Q: What does PBEsol give for Hf2PdNi3Al2 (P3m1)?
A: The C33 is 265.1 GPa, the C44 is 62.61 GPa, the Poisson's ratio from the Hill-averaged bulk and shear moduli is 0.325, the longitudinal acoustic velocity (polycrystalline average) is 5.127 km/s, the transverse acoustic velocity vT in polycrystalline form is 2.611 km/s and the Debye temperature from elastic constants is 355.6 K.

Task: estimate the r2SCAN result for tetragonal BaCaBi (No. 129).
Answer: C33 41.69 GPa, C44 6.42 GPa, Poisson's ratio from the Hill-averaged bulk and shear moduli 0.292, longitudinal acoustic velocity (polycrystalline average) 2.752 km/s, transverse acoustic velocity vT in polycrystalline form 1.491 km/s and Debye temperature from elastic constants 145.5 K

Task: estimate the HSE06 result for rhombohedral NiSnSb (No. 166).
Answer: C33 106.4 GPa, C44 42.21 GPa and Poisson's ratio from the Hill-averaged bulk and shear moduli 0.390

Q: What does PBEsol give for tetragonal TaNb₆ (No. 139)?
A: The C33 is 271.6 GPa, the C44 is 20.43 GPa, the Poisson's ratio from the Hill-averaged bulk and shear moduli is 0.413, the longitudinal acoustic velocity (polycrystalline average) is 4.813 km/s, the transverse acoustic velocity vT in polycrystalline form is 1.854 km/s and the Debye temperature from elastic constants is 241.0 K.

Task: estimate the PBEsol result for tetragonal YNi₂Al₂ (No. 139).
Answer: C33 153.6 GPa, C44 40.43 GPa, Poisson's ratio from the Hill-averaged bulk and shear moduli 0.378, longitudinal acoustic velocity (polycrystalline average) 5.361 km/s, transverse acoustic velocity vT in polycrystalline form 2.377 km/s and Debye temperature from elastic constants 317.0 K

Q: What does PBEsol give for MnCo3 (I4/mmm) (remark: doubtful)?
A: The C33 is 335.3 GPa, the C44 is 210.5 GPa, the maximum site-projected spin moment is 2.177 μB, the Poisson's ratio from the Hill-averaged bulk and shear moduli is 0.200, the longitudinal acoustic velocity (polycrystalline average) is 6.644 km/s and the transverse acoustic velocity vT in polycrystalline form is 4.068 km/s.
Experimentally, Co0.75Mn0.25 (alloy, Fm-3m) has an ordered moment of 0.6 μB (for Co, average moment).

Task: estimate the HSE06 result for ScCu2Al3 (P6/mmm).
Answer: C33 225.0 GPa, C44 82.03 GPa and Poisson's ratio from the Hill-averaged bulk and shear moduli 0.198

Task: estimate the HSE06 result for tetragonal SrAu₂Zn₂ (No. 139).
Answer: C33 92.65 GPa, C44 21.41 GPa and Poisson's ratio from the Hill-averaged bulk and shear moduli 0.385

Task: estimate the PBEsol result for tetragonal FeCoHfSi₂ (No. 119).
Answer: C33 352.1 GPa, C44 114.0 GPa, Poisson's ratio from the Hill-averaged bulk and shear moduli 0.270, longitudinal acoustic velocity (polycrystalline average) 6.321 km/s, transverse acoustic velocity vT in polycrystalline form 3.547 km/s and Debye temperature from elastic constants 498.4 K

Task: estimate the HSE06 result for trigonal BaLa₂Co (No. 164).
Answer: C33 31.82 GPa, C44 5.77 GPa, Poisson's ratio from the Hill-averaged bulk and shear moduli 0.319, longitudinal acoustic velocity (polycrystalline average) 2.519 km/s, transverse acoustic velocity vT in polycrystalline form 1.300 km/s and Debye temperature from elastic constants 129.5 K

Task: estimate the PBEsol result for trigonal Mg₂B (No. 164).
Answer: C33 102.3 GPa, C44 22.31 GPa, Poisson's ratio from the Hill-averaged bulk and shear moduli 0.234, longitudinal acoustic velocity (polycrystalline average) 7.691 km/s, transverse acoustic velocity vT in polycrystalline form 4.535 km/s and Debye temperature from elastic constants 597.0 K

Task: estimate the PBEsol result for tetragonal MoNi₂Si₂ (No. 127).
Answer: C33 389.2 GPa, C44 102.3 GPa, Poisson's ratio from the Hill-averaged bulk and shear moduli 0.280, longitudinal acoustic velocity (polycrystalline average) 7.172 km/s, transverse acoustic velocity vT in polycrystalline form 3.965 km/s and Debye temperature from elastic constants 578.0 K

Q: What does PBEsol give for tetragonal WCo₂Ni (No. 139)?
A: The C33 is 416.9 GPa, the C44 is 177.2 GPa, the Poisson's ratio from the Hill-averaged bulk and shear moduli is 0.301, the longitudinal acoustic velocity (polycrystalline average) is 6.008 km/s, the transverse acoustic velocity vT in polycrystalline form is 3.204 km/s and the Debye temperature from elastic constants is 474.6 K.

Task: estimate the HSE06 result for Y2Pt4InGa (P-3m1).
Answer: C33 182.1 GPa, C44 47.90 GPa and Poisson's ratio from the Hill-averaged bulk and shear moduli 0.367

Q: What does PBEsol give for tetragonal Ru₂CuAl₃ (No. 129)?
A: The C33 is 297.0 GPa, the C44 is 113.1 GPa, the Poisson's ratio from the Hill-averaged bulk and shear moduli is 0.284, the longitudinal acoustic velocity (polycrystalline average) is 6.541 km/s, the transverse acoustic velocity vT in polycrystalline form is 3.590 km/s and the Debye temperature from elastic constants is 506.1 K.

Task: estimate the PBEsol result for tetragonal HfNb₂Si₂ (No. 127).
Answer: C33 318.7 GPa, C44 133.6 GPa, Poisson's ratio from the Hill-averaged bulk and shear moduli 0.225, longitudinal acoustic velocity (polycrystalline average) 6.448 km/s, transverse acoustic velocity vT in polycrystalline form 3.840 km/s and Debye temperature from elastic constants 501.0 K

Task: estimate the PBEsol result for HfNiSi2 (P4/nmm).
Answer: C33 207.3 GPa, C44 126.0 GPa, Poisson's ratio from the Hill-averaged bulk and shear moduli 0.239, longitudinal acoustic velocity (polycrystalline average) 5.731 km/s, transverse acoustic velocity vT in polycrystalline form 3.354 km/s and Debye temperature from elastic constants 454.1 K

Q: What does PBEsol give for YPdBC (P4/nmm)?
A: The C33 is 308.9 GPa, the C44 is 71.70 GPa, the Poisson's ratio from the Hill-averaged bulk and shear moduli is 0.286, the longitudinal acoustic velocity (polycrystalline average) is 6.390 km/s, the transverse acoustic velocity vT in polycrystalline form is 3.500 km/s and the Debye temperature from elastic constants is 490.9 K.

Task: estimate the PBEsol result for tetragonal HfAuAg (No. 129).
Answer: C33 195.9 GPa, C44 71.54 GPa, Poisson's ratio from the Hill-averaged bulk and shear moduli 0.331, longitudinal acoustic velocity (polycrystalline average) 3.818 km/s, transverse acoustic velocity vT in polycrystalline form 1.918 km/s and Debye temperature from elastic constants 243.5 K

Task: estimate the PBEsol result for RuNiGe4 (I4/mcm).
Answer: C33 287.6 GPa, C44 36.47 GPa and Poisson's ratio from the Hill-averaged bulk and shear moduli 0.330

Task: estimate the PBEsol result for tetragonal Ti₂NbGe₂ (No. 127).
Answer: C33 223.7 GPa, C44 110.2 GPa, Poisson's ratio from the Hill-averaged bulk and shear moduli 0.244, longitudinal acoustic velocity (polycrystalline average) 6.431 km/s, transverse acoustic velocity vT in polycrystalline form 3.743 km/s and Debye temperature from elastic constants 492.8 K

Q: What does PBEsol give for tetragonal Sc₂Au₃Ag (No. 99)?
A: The C33 is 240.9 GPa, the C44 is 60.19 GPa and the Poisson's ratio from the Hill-averaged bulk and shear moduli is 0.316.

Task: estimate the PBEsol result for hexagonal Hf₂ZnC (No. 194).
Answer: C33 218.1 GPa, C44 46.30 GPa, Poisson's ratio from the Hill-averaged bulk and shear moduli 0.277, longitudinal acoustic velocity (polycrystalline average) 4.455 km/s, transverse acoustic velocity vT in polycrystalline form 2.473 km/s and Debye temperature from elastic constants 325.8 K

Task: estimate the PBEsol result for trigonal TiTa₅Al₂C₄ (No. 164).
Answer: C33 376.1 GPa, C44 175.6 GPa and Poisson's ratio from the Hill-averaged bulk and shear moduli 0.220